DFT results

Within HSE06 with spin-orbit coupling, YBiZrO4Se (R3m) is found to have a spin splitting at the conduction edge in HSE06 of 641 meV, a band gap with spin-orbit coupling in HSE06 of 2.41 eV, a spin splitting at the valence edge in HSE06 of 0.000 meV, a linear coefficient of the valence edge's spin splitting in HSE06 of 0.00 eV Å, an excess of the least direct gap over the band gap with spin-orbit coupling in HSE06 of 0.33 eV and a valley splitting of the valence edge in HSE06 of 0.000 meV.
Within Boltzmann equation in r2SCAN, CsScBr₄ (P2₁/c) (temperature: 300) is found to have a mean lattice thermal conductivity in r2SCAN at 300 K of 0.28 W/(m K), a lattice thermal conductivity in its worst direction at 300 K by the Boltzmann equation in r2SCAN of 0.14 W/(m K), a ratio of the best direction's lattice thermal conductivity to the worst's at 300 K by the Boltzmann equation in r2SCAN of 3.06, a mean width of the phonons, as a share of their frequency, at 300 K by the Boltzmann equation in r2SCAN of 7.22 % and a share of the lattice thermal conductivity that is tunnelling between modes at 300 K by the Boltzmann equation in r2SCAN of 45.50 %.
Ba₂C₃ (C2/m) was studied in r²SCAN, where its formation energy equals -0.10 eV/atom.
W2TeSeS2 (Pm) (temperature: 300) was studied in r2SCAN+rVV10, where its lattice thermal conductivity in its best direction at 300 K by the Boltzmann equation in r2SCAN equals 53.13 W/(m K), its mean lattice thermal conductivity with one isotope of each element at 300 K by the Boltzmann equation in r2SCAN equals 33.93 W/(m K), its share of the heat-carrying phonons' scattering that is by four-phonon collisions at 300 K by the Boltzmann equation in r2SCAN equals 2.1 %, its free path beyond which half of the heat is carried at 300 K by the Boltzmann equation in r2SCAN equals 171.3 nm, its lattice thermal conductivity along a at 300 K by the Boltzmann equation in r2SCAN equals 40.92 W/(m K) and its lattice thermal conductivity along b at 300 K by the Boltzmann equation in r2SCAN equals 53.13 W/(m K).
Within r²SCAN, Hf3Al4C6 (R-3m) is found to have a density of 7.68 g/cm³, an energy above competing phases of 20 meV/atom, a cohesive energy of 6.70 eV/atom and a states at Fermi level of 0.14 per eV per atom.
MoTc₂Ga (P4₂/mmc) (spin-orbit: if heavy) was studied in r²SCAN, where its logarithmic mean energy of the phonons that couple in r2SCAN, with any correction for spin-orbit coupling equals 19.9 meV, its London penetration depth without defects in r2SCAN, with any correction for spin-orbit coupling equals 42 nm, its coherence length without defects in r2SCAN, with any correction for spin-orbit coupling equals 249 nm, its spread of the superconducting gap over the Fermi surface in r2SCAN, with any correction for spin-orbit coupling equals 69 %, its product of λ and the phonons' mean square energy in r2SCAN, with any correction for spin-orbit coupling equals 249 meV² and its depairing current density without defects equals 23 MA/cm².
the CaMnO₃(0001) surface (R3̄) was studied in r2SCAN+U, where its surface energy equals 0.88 J/m2.
BiB₃O₆ (Pca2₁) (no spin) was studied in r²SCAN, where its volume equals 8.9 Å³/atom. In the lab, BiB3O6 (C2) shows a volume of 11.13 Å³/atom (diffraction).
the ZrNb₇(112̄3) surface (R3̄m) was studied in r²SCAN, where its surface energy equals 2.15 J/m2.
BiSc₆Se₅ (C2/m) was studied in r²SCAN, where its shear modulus equals 44 GPa and its Young's modulus equals 112 GPa.
BaPbTi₂O₆ (Amm2) was studied in r2SCANh, where its formation energy equals -2.99 eV/atom.
Within r²SCAN, the rhombohedral LaFeO₃(101̄4) surface is found to have an ionization energy of 5.25 eV.